Simulation summary

SOGGA run on NiTa₂O₆ (space group P4₂/mnm) finished: largest spin moment on one atom = 1.549 μB [experiment: ordered moment = 1.93 μB (for Ni, at 2 K, by neutron diffraction, on a powder)]
HSE06 run on InGaP₂ (11-20) (space group R-3m), slab thickness = 9.9 Å finished: surface energy = 0.71 J/m²
HSE12s run on ZrTe, neutral Zr_Te in a sheet, 36 atoms per supercell (remark: doubtful) finished: electron affinity = 3.71 eV
r2SCAN run on Pd6MgIn (space group Cmmm) finished: mean distance from Mg to its 12 nearest neighbours = 2.806 Å